First-principles data

compound; symmetry; case; theory; result; lab value
Ag2Li2Ta3NbO12; R3; (0001)-plane biaxial strain: -1.6%; GGA-PBEsol; theoretical smallest direct gap 1.992 eV; -
In3GaP4; Amm2; C2 ordered phase; HSEsol; theoretical band gap 1.4 eV; In0.75Ga0.25P (P63mc): band gap = 1.6 eV (nanostructure, 10 K, photoluminescence assigned to band-to-band emission)
HfMoCN; P-6; pressure: 12 GPa; PW91; volume 12 Å³/atom; -
VSnS3Se; P2_1/m; uniaxially strained by +0.75% along [001]; PBE+D3(BJ); "lattice constant a 6.368 Å; lattice constant b 3.467 Å; lattice constant c 11.15 Å; density 4.656 g/cm³; mean distance to the nearest neighbour 2.436 Å; shortest distance from Sn to its first shell of neighbours 2.541 Å"; -
VPt2Se6; C2/m; (001)-plane biaxial strain: -1.5%; PBE+D3(BJ); "density of states within about 0.2 eV of the Fermi level 0.458 states/eV per atom; spin polarisation near the Fermi level 67.10 %; largest spin moment on one atom 1.374 μB; energy relative to the unstrained cell 4.168 meV/atom; mean in-plane stress, positive in tension -2.109 GPa"; -
Ca2MgWO6; Fm-3m; -; PET-MAD-S 1.6 (machine-learned potential); volume 12 Å³/atom; Ca2MgWO6 (P21/c): volume = 11.60 Å³/atom (293 K, diffraction)
Cs2SnPbCl3Br3; Pm; pressure: 1.5 GPa; GGA-PBE; "lattice constant a 7.760 Å; lattice constant b 5.950 Å; lattice constant c 7.768 Å; density 4.343 g/cm³; change in volume -6.859 %"; -
Pb3HfZrTiO9; P3m1; +2% biaxial strain in the (0001) plane, other dimensions held; r²SCAN; "hole mass (harmonic mean over directions) 0.806 m_e; energy relative to the unstrained cell 11.26 meV/atom; mean in-plane stress, positive in tension 6.617 GPa"; -
Cu2CdHfO4; P-3m1; -; GGA-PBE; volume 14 Å³/atom; -
wurtzite GaN; P6_3mc; -; HSE; theoretical smallest direct gap 3.242 eV; band gap = 3.39 eV (2H, direct)
3R-WS2; -; pressure: 4.5 GPa; PBE+D3(BJ); static dielectric constant 13; -
CoNiTe2; P-3m1; uniaxially strained by -1% along [0001]; WC; "density of states within about 0.2 eV of the Fermi level 0.780 states/eV per atom; mean Fermi velocity 3.392 10⁵ m/s"; -